We ran PBEsol on SnSi3 [P-3m1] (+4.5% uniaxial strain along [0001]) (remark: without LO-TO splitting) and found that its highest phonon wavenumber at q = 0 (without LO–TO splitting) is 435 cm⁻¹.

When unstrained AgCl (Fm-3m) is measured, the highest zone-centre phonon is 105 cm⁻¹ (290 K, far-infrared reflection). We ran r2SCAN on chlorargyrite (AgCl) (+0.8% uniaxial strain along [111]) (remark: without LO-TO splitting) and found that its highest phonon wavenumber at q = 0 (without LO–TO splitting) is 117 cm⁻¹.